Calculated properties

Compound & Space group & System & Theory & Remark & Result & measured \\
\hline
Rh8FeCo & Cmmm & - & OFR2 & - & near-Fermi-level density of states (DOS, window half-width ≈ 0.2 eV) 1.339 states/eV per atom; spin polarization near E$_F$ -4.41 %; maximum local spin moment 2.919 μ_B & - \\
Sn4GeSi3 & Cm & -0.8% biaxial strain in the (001) plane & GGA-PBEsol & - & calculated band gap E$_g$ 0.00 eV & - \\
GaS & R$\bar{3}$m, no. 166 & (10$\bar{1}$0) biaxial strain, ε = +2% & vdW-DF & - & harmonic mean of the directional hole effective masses 0.594 m₀ & - \\
C$_8$H$_{12}$O$_4$ & P$\bar{1}$, no. 2 & at p = 2 GPa & DD-r2SCANH & - & calculated band gap E$_g$ 7.11 eV & - \\
MgZnSn$_2$As$_4$ & Ama2, no. 40 & - & SevenNet-0 (machine-learned potential) & - & bulk elastic modulus 45 GPa & - \\
CsHgGaF$_6$ & P312, no. 149 & - & HSE & - & volume per atom 20.2 Å^3/atom & - \\
TaRuCu$_4$ & F$\bar{4}$3m, no. 216 & - & SevenNet-l3i5 (machine-learned potential) & - & formation energy -0.01 eV per atom & - \\
KYZnCl$_6$ & P312, no. 149 & - & PET-OMat-S (machine-learned potential) & - & formation energy -2.03 eV per atom & - \\
C4H5NO3 & P212121 & at 3 GPa & HSE06+D3 & - & volume per atom 8.0 Å^3/atom & C4H5NO3 (P212121) at ambient pressure: volume = 9.41 Å³/atom (133 K, diffraction) \\
SnGe$_3$Se$_4$ & I4/mmm, no. 139 & - & GGA-PBEsol & - & calculated band gap E$_g$ 0.00 eV & - \\
RuNb$_3$C$_2$N$_2$ & P3m1, no. 156 & - & RPA@r2SCAN & - & formation energy -0.39 eV per atom & - \\
Hf3Sn5C4S2O2 & Pm & - & r²SCAN & doubtful: it includes the strain energy of another functional's geometry & formation energy -0.48 eV per atom & - \\
InGa$_2$TeSe$_2$ & P3m1, no. 156 & (0001) biaxial strain, ε = -1% & HSE06+D3 & - & calculated band gap E$_g$ 1.19 eV & - \\
Pd$_3$Sb$_4$ & C2/m, no. 12 & at p = 7.5 GPa & GGA-PBEsol & - & reflectivity at 589 nm 64.26 %; RI at 589 nm 2.673; k at 589 nm 4.053; RI at 193 nm 1.313; k at 193 nm 2.312 & - \\
monoclinic Cs$_2$CdI$_4$ & P2$_1$/m, no. 11 & - & RS-DDH & - & calculated band gap E$_g$ 4.80 eV & - \\
Sc3Au2Hg & P4/mmm & - & GGA-PBEsol & - & lowest ω$_{opt}$(Γ) (< 0 if imaginary) 49.74 1/cm & - \\